WC gives Al incorporated on the Ga sublattice in Hf$_2$FeIr$_2$CoGa$_2$ (space group P$\bar{4}$m2) (25% Al doping) a density of states N(E) averaged over approximately E$_F$ ± 0.4 eV of 0.410 states/eV per atom, a spin polarisation in the vicinity of the Fermi level of 0.22 %, a net spin magnetisation per cell of 1.532 μB and a max. atomic spin moment m$_s$ of 0.913 μB.
SevenNet-0 (machine-learned potential) gives substitutional Al in hexagonal close-packed Ti (1/36 substitution) a ΔE$_{sub}$ of -1.4 eV.
r2SCAN+D3(BJ)-ATM predicts that Au substituting for Hg (site 1 of 2) in MgCd2Hg2Te5 (space group Cm) (1 in 6) has a ΔE$_{sub}$ of 0.9 eV.
r2SCAN+rVV10 predicts that Ge incorporated on the Pb sublattice in HPb$_2$PF$_{10}$ (space group P$\bar{1}$) (1/4 substitution) has a cell parameter a of 4.539 Å, a cell length b of 4.693 Å, a lattice constant c of 8.664 Å, a ⟨d$_{NN}$⟩ (dopant site, 5-fold coordination) of 2.244 Å and a ΔV$_{atom}$/V$_{atom}$ of -0.803 %.
HISS gives the (100) face of SnS (space group I4/m) (slab thickness = 11.1 Å) an electron affinity χ of 3.7 eV. When SnS (orthorhombic (GeS-type, Pnma)) is measured, the electron affinity is 3.78 eV ((100) face, photoemission plus optical absorption).
r2SCAN predicts that the (100) surface of NbCoGe (space group Pnma) (9.4 Å film) has a density of states N(E) averaged over approximately E$_F$ ± 0.2 eV of 0.471 states/eV per atom.
HSE06 predicts that As substituting for O (site 2 of 3) in ZnSO4 (space group Pnma) (6.25% As) has a calculated HOMO-LUMO gap of 2.140 eV, a net spin magnetisation per cell of 1 μB and a max. atomic spin moment m$_s$ of 0.424 μB.
HSE06 predicts that Pb incorporated on the Ga sublattice in CaZn$_3$Ga (space group I4mm) (1/5 substitution) has a density of states N(E) averaged over approximately E$_F$ ± 0.4 eV of 0.346 states/eV per atom.
r2SCAN+rVV10 predicts that B incorporated on the O sublattice (site 1 of 2) in CaNi$_4$O$_8$ (space group R$\bar{3}$m) (1/16 substitution) has a ΔE$_{sub}$ of 1.3 eV.
r2SCAN gives the (11$\bar{2}$0) face of In$_5$N$_2$As$_2$Sb (space group R3m) (slab thickness = 4.0 Å) an E$_{surf}$ of 0.2 J m⁻².
HSE06 predicts that the (100) face of CaRhSi (space group P4/nmm) (slab thickness = 6.1 Å) has a calculated VBM–CBM gap of 0.0 eV.
r2SCAN predicts that the neutral Ca vacancy in CaAl$_2$S$_2$Se$_2$ (space group Cccm) (56 atoms per supercell) has a mean radial displacement of the defect's first coordination shell (positive outward) of 0.075 Å and a maximum atomic displacement in the host lattice of 0.135 Å.
optB86b-vdW gives the (0001) face of MgGa$_2$ (space group P6$_3$/mmc) (slab thickness = 3.4 Å) a calculated VBM–CBM gap of 0.0 eV.
HSE12s predicts that the (100) surface of Ca2Ir2In (space group P4/mbm) (13.7 Å film) has a density of states N(E) averaged over approximately E$_F$ ± 0.2 eV of 0.341 states/eV per atom.
EAM (force field) gives the (10$\bar{1}$1) face of Pt$_3$Ag$_2$ (space group P$\bar{3}$m1) (slab thickness = 9.4 Å) an E$_{surf}$ of 1.8 J m⁻².
HSEsol predicts that FeCo$_3$Pd$_2$ (space group P$\bar{3}$m1) has a density of states N(E) averaged over approximately E$_F$ ± 0.2 eV of 0.466 states/eV per atom, a spin polarisation in the vicinity of the Fermi level of -52.36 % and a max. atomic spin moment m$_s$ of 3.237 μB.
r2SCAN+SOC gives Sn incorporated on the As sublattice (8-fold site) in YbCuAs$_2$ (space group P4/nmm) (1/16 substitution) a density of states N(E) averaged over approximately E$_F$ ± 0.4 eV of 2.244 states/eV per atom.
SevenNet-l3i5 (machine-learned potential) predicts that Rb$_2$MgCrH$_6$ (space group P$\bar{3}$m1) has a ΔH$_f$ of -0.2 eV per atom.
r2SCAN gives the (11$\bar{2}$0) face of Ru$_3$Rh$_3$Co (space group R3m) (slab thickness = 4.0 Å) (remark: doubtful) a work function of 4.3 eV.
PBEsol predicts that Fe3Pt2Ni (space group P4/mmm) has a calculated VBM–CBM gap of 0.0 eV.
HSE06 predicts that the (100) face of Au$_6$In$_2$Sn (space group C2/m) (slab thickness = 8.7 Å) (remark: doubtful: it includes the strain energy of another functional's geometry) has an E$_{surf}$ of 0.7 J m⁻².
HSE06 gives the neutral In vacancy (site 3 of 4) in In$_4$Ga$_2$AlAs$_7$ (space group R3m) (56-atom cell, chemical potentials of the pure elements) (remark: doubtful: it includes the strain energy of another functional's geometry) an energy of formation of 4.0 eV.
HSE06 gives the (100) face of Cs$_2$TiBr$_5$I (space group I4mm) (slab thickness = 15.3 Å) an electron affinity χ of 4.3 eV.
PET-OMAD-S (machine-learned potential) gives a neutral B interstitial in B3Si (space group Imma) (32-atom cell, B-rich) an energy of formation of 3.1 eV.